formula	space group	system	functional	remark	result	expt.
Cs2KBiF6	I4/m	-	DFT (r2SCAN)	-	net moment 0.00 μB/atom	-
W7Os3B2C6	P-6m2	compare: mixture	BEEF-vdW against the same mixture	-	energy in BEEF-vdW above the mixture of its competing phases 10 meV per atom	-
rhombohedral Rb$_{3}$Cl$_{2}$	R$\bar{3}$m, No. 166	-	optB86b-vdW	-	volume 44.5 Å³/atom	-
Nd2Ru3Si3	P4/nmm	-	DFT (r2SCAN)	-	bulk modulus 107 GPa	-
cubic Co$_{6}$ZnGa	Fm$\bar{3}$m, No. 225	-	DFT (r2SCAN)	-	net moment 1.30 μB/atom	-
RbFe2Cl2F5	Cmcm	-	r2SCAN+rVV10	-	energy of formation -2.34 eV/atom	-
tetragonal PrPaO$_{4}$	I4$_{1}$/amd, No. 141	-	DFT (r2SCAN)	4f levels left out	calculated band gap 3.18 eV	-
hexagonal Ba$_{3}$PtI$_{4}$	P6$_{3}$/m, No. 176	-	r2SCAN+rVV10	-	mass that the first step gives off as I 11.4 %	-
monoclinic Na$_{5}$Ni$_{2}$O$_{7}$	C2/m, No. 12	-	r2SCAN+U	the magnetic order is undecided	largest atomic moment 0.80 μB; magnetisation 0.06 T; size of the spin polarisation at Fermi level 80 %; lead of parallel spins over the best other order 1 meV per magnetic atom	-
Mn(OH)Cl	Pnma	-	r2SCAN+U+rVV10	-	density 3.17 g/cm³; energy above competing phases -26 meV/atom	-
TmPd5In4	R-3m	-	DFT (PBE)	-	volume 18.5 Å³/atom	-
GdReO4I2	I-4m2	-	r2SCAN+rVV10	-	largest atomic moment 6.92 μB; magnetisation 0.00 T; lead of parallel spins over the best other order -1 meV per magnetic atom	-
triclinic CaCO$_{3}$	P$\bar{1}$, No. 2	-	DFT (r2SCAN)	-	density 2.77 g/cm³; energy above competing phases 7 meV/atom; cohesive energy 6.07 eV/atom	CaCO3 (R-3c): cohesive energy 5.916 eV per atom; CaCO3 (hexagonal): density 2.71 g/cm³ (single crystal)
tetragonal BaLa$_{2}$Mo$_{2}$O$_{3}$N$_{4}$	I4/mmm, No. 139	-	DFT (r2SCAN)	-	energy of formation -1.92 eV/atom	-
CsK2Ag3P2	R-3m	-	hybrid DFT (HSE06)	-	calculated band gap 1.61 eV	-
YMn3FeB	P6/mmm	-	DFT (r2SCAN)	-	energy of formation -0.09 eV/atom	-
Cs6AgSbTe	Imm2	-	r2SCAN+rVV10	-	net moment 0.00 μB/atom	-
perovskite KNiF$_{3}$	-	-	r2SCAN+rVV10	-	largest atomic moment 1.68 μB; magnetisation 0.00 T; lead of parallel spins over the best other order -119.8 meV per magnetic atom	ordered moment 2.2 μB (cubic, for Ni, 4.2 K)
hexagonal Zr$_{2}$S$_{3}$	P6$_{3}$22, No. 182	-	DFT (PBE)	-	largest atomic moment 0.20 μB; magnetisation 0.06 T; size of the spin polarisation at Fermi level 32 %; lead of parallel spins over the best other order 3 meV per magnetic atom	-
rock-salt LiF	-	-	hybrid DFT (HSE06)	-	volume 8.1 Å³/atom	volume 8.17 Å³/atom (diffraction)
rhombohedral NaCoAlF$_{6}$	R3, No. 146	-	r2SCAN+U	-	net moment 0.00 μB/atom	-
monoclinic BaB$_{2}$S$_{4}$	Cc, No. 9	-	DFT (r2SCAN)	-	energy of formation -1.15 eV/atom	-
orthorhombic NaGaTi$_{2}$O$_{6}$	Amm2, No. 38	-	DFT (r2SCAN)	-	density 3.90 g/cm³; energy above competing phases 50 meV/atom; cohesive energy 5.82 eV/atom	-
tetragonal YPt$_{4}$Be$_{4}$	P4/nmm, No. 129	-	DFT (r2SCAN)	-	volume 13.4 Å³/atom	-
B2SeS2	P21/m	-	r2SCAN+rVV10	-	net moment 0.00 μB/atom	-
orthorhombic NiMnO$_{2}$(OH)$_{2}$	Fdd2, No. 43	-	a study of an altermagnet's splitting in HSE06 (with r2SCAN's k-mesh correction)	from a coarse k-mesh	mean altermagnetic splitting in HSE06 0.059 eV	-
orthorhombic ScVRe	Imma, No. 74	-	DFT (r2SCAN)	-	largest atomic moment 0.93 μB; magnetisation 0.00 T; size of the spin polarisation at Fermi level 0.0 %; lead of parallel spins over the best other order -3 meV per magnetic atom	-
rhombohedral Th$_{2}$CF$_{2}$	R$\bar{3}$m, No. 166	-	r2SCAN+rVV10	-	calculated band gap 0.00 eV	-
hexagonal YCuSi	P6$_{3}$/mmc, No. 194	-	DFT (r2SCAN)	-	volume 18.6 Å³/atom	volume 18.49 Å³/atom (diffraction)
CsLiF2	I-42d	-	r2SCAN+rVV10	-	energy of formation -3.01 eV/atom	-
Sc2ZrCl4	P21/m	-	DFT (r2SCAN)	-	volume 25.0 Å³/atom	-
Na3CoO4	Pmn21	-	DFT (r2SCAN)	-	volume 14.5 Å³/atom	-